Computed values

Crystal, Symmetry, Case, Functional, Remark, Result, measured
ordered Mg2Ge0.5Si0.5O4, P3m1, uniaxial strain ε = -1.6% along [0001], WC, -, directional harmonic mean hole mass ⟨1/mh*⟩⁻¹ 3.426 m_0, -
ordered ZnS0.75Se0.25, P3m1, "ε_biax = +1.5% in the (0001) plane, all other strains zero", PET-OMAD-S (machine-learned potential), -, E(ε) − E(0) 4.691 meV per atom; mean in-plane stress (negative in compression) 2.429 GPa, -
NbCo2Ni, Pmm2, -, PBE, -, ΔHf -0.06 eV/atom, -
Zr3Mo3GaSn, R3, at 6 GPa, PBEsol, -, cell volume per atom 17.3 Å³ per atom, -
AuIn2, Fm-3m, -, PBEsol, -, N(E) within ~0.2 eV of EF 0.347 states/eV per atom; Fermi-surface average of vF 11.42 10⁵ m/s; Hill shear modulus 21.99 GPa; Young's modulus E in the Hill approximation 59.76 GPa; C11 95.13 GPa; C12 58.20 GPa, -
ordered Mg0.25Zn0.75S, Pm-3m, P = 10 GPa, PBEsol, -, cell volume per atom 14.8 Å³ per atom, -
WSSe, -, sheet, SCAN, doubtful, ionisation energy 5.42 eV, -
Sr2HfSnO6, I4/m, -, PBEsol, doubtful, directional harmonic mean hole mass ⟨1/mh*⟩⁻¹ 2.077 m_0, -
NiBN2, P-6m2, -, rVV10, doubtful, length of lattice vector c 6.613 Å, -
ordered In0.75Ga0.25S, I-42m, -, PET-MAD-S 1.6 (machine-learned potential), -, lowest zone-center optical phonon frequency (negative if imaginary) -44.90 cm-1, -
CuGaSe2, P63/mmc, -, PBEsol, -, cell volume per atom 22.4 Å³ per atom, "CuGaSe2 (I-42d): volume = 21.76 Å³/atom (293 K, diffraction)"
SnSi4CGe4, R3m, P = 2 GPa, GFN1-xTB (tight binding), -, N(E) within ~0.2 eV of EF 0.130 states/eV per atom, -